First-principles data

Li₂Rb₂GeO₄ in C2/m was studied in DFT-HSE06, where its calculated Eg (direct) equals 4.656 eV.
Zn₃MgSi₄As₈ in P1 was studied in DFT-PBEsol (remark: doubtful), where its electron effective mass m* equals 0.30 m₀.
AgZnGe in F-43m was studied in DFT (LDA), where its density of electronic states g(E) within roughly 0.2 eV on either side of the Fermi level equals 0.340 states/eV per atom and its average Fermi velocity equals 10.68 10⁵ m/s.
BI₃ in P6₃/m (P = 6 GPa) was studied in HSE06+D3, where its calculated band gap equals 2.8 eV.
Measurements on unstrained IrTaGe (cubic half-Heusler (LiAlSi-type), F-43m) find a band gap of 1.64 eV (ceramic, 300 K, UV-vis diffuse reflectance). IrTaGe in F-43m (biaxial ε∥ = +1.6%, (110) plane) was studied in DFT-HSE06, where its calculated band gap equals 1.6 eV.
ZnMg₆O₇ in R-3m was studied in DFT-PBEsol, where its θD from elastic constants equals 822.2 K.
AlGaNP in R3m was studied in DFT-PBEsol, where its bulk modulus B equals 109 GPa.
Within DFT-r2SCAN, Zn₂MgSeTe₂ in P3m1 (+3.6% [0001] uniaxial strain, lateral dimensions fixed) is found to have an energy difference ΔE with respect to the unstrained lattice of 9.913 meV per atom and a uniaxial stress (tension positive) of 3.181 GPa.
InV₄MgN₂ in P-6m2 was studied in DFT-PBEsol, where its lowest zone-centre optic mode frequency (negative when imaginary) equals 81.39 cm⁻¹, its phonon-limited in-plane resistivity ρab at 300 K equals 27.51 micro-ohm cm, its ρc (phonon-limited, 300 K) equals 48.35 micro-ohm cm, its electron-phonon interaction constant lambda equals 0.387 and its average distance an electron travels between collisions at 300 K equals 3.853 nm.
In₄NPAs₂ in R3m (+2% [1-100] uniaxial strain, lateral dimensions fixed) was studied in DFT-r2SCAN, where its avg. NN distance rNN equals 2.450 Å, its distance from phosphorus to the closest atom in its first coordination shell equals 2.538 Å and its longest P–X distance (X = first-shell neighbor) equals 2.572 Å.
VW3 in P4/mmm was studied in DFT-HSE06, where its calculated band gap equals 0.0 eV.
ZnS₂C₂O₆F₆ in R-3 was studied in r²SCAN0, where its calculated band gap equals 9.3 eV.